DFT results

compound	space group	case	functional	remark	result	experiment
boron nitride	F-43m, #216	-	hybrid DFT (HSE06)	-	theoretical minimum direct band gap 10.54 eV	BN (hexagonal layered, P63/mmc): smallest direct gap = 6.36 eV (film, 300 K, photocurrent excitation spectroscopy)
ordered Zn0.5Cd0.5Se	Cm, #8	-	DFT-PBEsol	-	aggregate shear-wave velocity VS 1.898 km s⁻¹; θD from the mean sound velocity 216.5 K	-
α-B	R-3m	-2% biaxial strain in the (0001) plane	DFT-PBEsol	without LO-TO splitting	highest optical phonon frequency at Γ 1210 1/cm	-
hexagonal titanium diboride	-	+2% biaxial strain parallel to (0001)	DFT-PBEsol	doubtful	unscreened plasma frequency along c 3.163 eV	-
magnesium monoxide	Fm-3m, #225	sheared by +3% between the [001] and [110] axes	rigid-ion Morse (force field)	-	E(ε) − E(0) 2.814 meV/atom; stress in shear 3.155 GPa	-
HfSiC2	P-4m2, #115	-	DFT-PBEsol	-	lowest optical phonon frequency at Γ (imaginary shown as negative) 212.2 1/cm	-
cubic ReO3	Pm-3m	-2.4% biaxial strain in the (001) plane	DFT-PBE	-	V/N 12.9 Å³/atom	unstrained ReO3 (Pm-3m): volume = 13.02 Å³/atom (diffraction)
NbFeSb	F-43m	-	DFT-PBEsol	-	B0 184 GPa	-
NbHfSi2	R-3m, #166	-	DFT-PBEsol	-	resistivity ρ at 300 K 50.4 μΩ·cm	-
zinc-blende BeSe	F-43m	+1.2% uniaxial strain along [110]	DFT-PBE	-	V/N 17.5 Å³/atom	-
ZnBeSeTe	R3m, #160	ε_[0001] = +1%, uniaxial	DFT-PBEsol	-	C33 125.7 GPa; C44 29.51 GPa; E(ε) − E(0) 0.704 meV/atom; uniaxial tensile stress (negative in compression) 1.148 GPa; polycrystalline Poisson's ratio ν (Hill average) 0.266; longitudinal wave speed cL in a polycrystal 4.536 km s⁻¹	-
ZrHfCN	P3m1, #156	same cell size and shape as HfNbCN	DFT (r2SCAN)	-	phonon-limited basal-plane resistivity at room temperature 27.56 μΩ·cm; 300 K lattice-scattering resistivity along c 14.18 μΩ·cm; total EPC strength λ 0.466; average distance an electron travels between collisions at room temperature 7.263 nm	-